Simulation summary

We ran GGA-PBEsol on RhCo [R-3m] (+2% uniaxial strain along [1-100], other dimensions held) and found that its D(E) averaged from about 0.2 eV below to about 0.2 eV above EF is 1.536 states/eV per atom, its average electron speed at the Fermi level is 3.547 10⁵ m/s, its spin polarization near the Fermi level is -20.94 %, its largest local magnetic moment (spin contribution) is 1.770 μB, its strain energy Es is 6.198 meV atom⁻¹ and its uniaxial stress (+ tensile, − compressive) is 8.326 GPa.

We ran WC on Nb4AsP3 [Pmm2] (remark: doubtful) and found that its D(E) averaged from about 0.2 eV below to about 0.2 eV above EF is 0.131 states/eV per atom.

When In3ScN4 [#7] (in the In3AlN4 lattice) is calculated with GGA-PBE (remark: doubtful), the hole effective mass mh* harmonically averaged over directions is 0.474 m0.

We ran HSE06@PBE on PbH2GeO4 [#122] (pressurized to 6 GPa) and found that its theoretical Eg is 5.16 eV.

We ran GGA-PBE on Cu4CoNiSn2 [#38] (+1.2% axial strain in the [001] direction) and found that its largest Cu–ligand distance in the first coordination shell is 2.910 Å and its mean transverse strain ε_trans is -0.379 %.

We ran GGA-PBEsol on MgTiTa2O8 [#3] and found that its lowest Γ-point phonon frequency excluding acoustic modes (imaginary reported as negative) is 99.98 cm^-1.

We ran PBE+U on NiSb2VO6 [P21/c] and found that its net magnetic moment μ is 0.30 μB per atom.

When K3B2Nb3O12 [P31m] (+1.6% biaxial strain in the (0001) plane) is calculated with SevenNet-l3i5 (machine-learned potential), the strain energy Es is 6.739 meV atom⁻¹ and the mean in-plane stress σ∥ (positive = tensile) is 4.813 GPa.

We ran GGA-PBEsol on HfZrN [#65] and found that its average volume per atom is 15.4 Å^3/atom.

We ran GGA-PBEsol on rock-salt ScBi [Fm-3m] (+0.5% uniaxial strain along [111]) and found that its unit-cell edge length a is 5.944 Å, its density is 8.032 g cm⁻³, its average distance from each atom to its closest neighbor is 2.972 Å, its distance from bismuth to the closest atom in its first coordination shell is 2.972 Å, its largest Bi–ligand distance in the first coordination shell is 2.972 Å and its mean transverse strain ε_trans is -0.171 %. In experiments on unstrained ScBi (NaCl type, Fm-3m), a = 5.954 Å (X-ray diffraction).

When Nb3WS8 [Imm2] is calculated with DFT-LDA (remark: doubtful), the D(E) averaged from about 0.4 eV below to about 0.4 eV above EF is 0.558 states/eV per atom.

We ran r²SCAN on In3B2P2As3 [R3m] and found that its E_f is 0.02 eV atom⁻¹.

We ran GGA-PBE on monoclinic NiWO4 (without spin polarization) and found that its average volume per atom is 10.6 Å^3/atom. Measurements on NiWO4 (P2/c) find a volume of 10.65 Å³/atom (diffraction).

We ran SevenNet-l3i5 (machine-learned potential) on BaAl2SnO6 [#123] and found that its lowest Γ-point phonon frequency excluding acoustic modes (imaginary reported as negative) is -216.1 cm^-1.

We ran PBE+D3(BJ) on In4GaP2Sb3 [R3m] and found that its average volume per atom is 30.2 Å^3/atom.

We ran PBE+rVV10L on In2PAs [P-4m2] and found that its lowest Γ-point phonon frequency excluding acoustic modes (imaginary reported as negative) is 55.99 cm^-1.

We ran GGA-PBEsol on Fe2CoNi [Pmma] (+3% biaxial strain in the (010) plane) and found that its density is 8.736 g cm⁻³, its average distance from each atom to its closest neighbor is 2.451 Å, its distance from iron to the closest atom in its first coordination shell is 2.450 Å and its lattice strain perpendicular to the (010) planes is -4.284 %.

We ran GGA-PBEsol on Na3PS2Se2 [Cc] (P1 order) (remark: doubtful: the cells may differ in a second way, such as a distortion that only some of them made, so their differences needn't come from the stated change) and found that its E_f is -0.82 eV atom⁻¹.

When ZnCd3Te4 [#215] (-3.6% axial strain in the [110] direction) is calculated with DFT-LDA, the strain energy Es is 6.731 meV atom⁻¹ and the uniaxial stress (+ tensile, − compressive) is -1.821 GPa.

When Co2PAs [P-6m2] is calculated with DFT-LDA, the D(E) averaged from about 0.2 eV below to about 0.2 eV above EF is 0.591 states/eV per atom and the average electron speed at the Fermi level is 4.863 10⁵ m/s.

When TiCoIr [Imma] (on the lattice of WCoIr) is calculated with r²SCAN, the D(E) averaged from about 0.2 eV below to about 0.2 eV above EF is 1.249 states/eV per atom.

When Ti2N2ClBr [Pmm2] (+1.5% biaxial strain in the (001) plane) is calculated with DFT-LDA, the average volume per atom is 16.8 Å^3/atom.

We ran AM05 on GaVC2 [#160] (remark: doubtful: it includes the strain energy of another functional's geometry) and found that its E_f is 0.44 eV atom⁻¹.

When ScInN2 [#166] is calculated with r²SCAN, the lowest Γ-point phonon frequency excluding acoustic modes (imaginary reported as negative) is 137.4 cm^-1, the average high-frequency dielectric constant is 8.129, the long-wavelength refractive index n∞ averaged over polarisation directions is 2.851 and the birefringence Δn (ne − no) is -0.072.

We ran DFT-LDA on ScIn3O6 [#146] and found that its unit-cell edge length a is 5.417 Å, its c-axis lattice parameter is 14.36 Å, its density is 6.627 g cm⁻³, its average distance from each atom to its closest neighbor is 2.086 Å, its distance from oxygen to the closest atom in its first coordination shell is 2.052 Å and its largest O–ligand distance in the first coordination shell is 2.252 Å.

When PtPdGeSi [#6] (-2% axial strain in the [100] direction) is calculated with GGA-PBEsol, the unit-cell edge length a is 5.563 Å, the unit-cell edge length b is 3.602 Å, the c-axis lattice parameter is 6.099 Å, the density is 10.93 g cm⁻³, the average distance from each atom to its closest neighbor is 2.448 Å and the distance from silicon to the closest atom in its first coordination shell is 2.398 Å.

When Sn [#194] is calculated with LAK, the average volume per atom is 38.0 Å^3/atom. As measured, Sn (I41/amd) has a volume of 27.05 Å³/atom (diffraction).

We ran DFT-LDA on MnCoPt3Ni3 [#115] ((001) plane strained biaxially by -2.25%, remaining dimensions unchanged) and found that its average distance from each atom to its closest neighbor is 2.500 Å, its distance from cobalt to the closest atom in its first coordination shell is 2.503 Å and its largest Co–ligand distance in the first coordination shell is 2.612 Å.

When LaYAl2O6 [I-42m] (-4.5% uniaxial strain along [001]) is calculated with MACE-MPA-0 (machine-learned potential), the average volume per atom is 10.6 Å^3/atom.

We ran PW91 on LaAlO3 [I4/mcm] (+1.5% shear strain between [110] and [001]) and found that its me* is 0.64 m0.

When W2S3Se [#156] is calculated with GGA-PBE (remark: doubtful: it includes the strain energy of another functional's geometry), the E_f is -0.74 eV atom⁻¹.

When Cu7Ni [#225] (-1.6% (001) biaxial strain) is calculated with PET-OMat-S (machine-learned potential), the strain energy Es is 2.963 meV atom⁻¹ and the mean in-plane stress σ∥ (positive = tensile) is -2.637 GPa.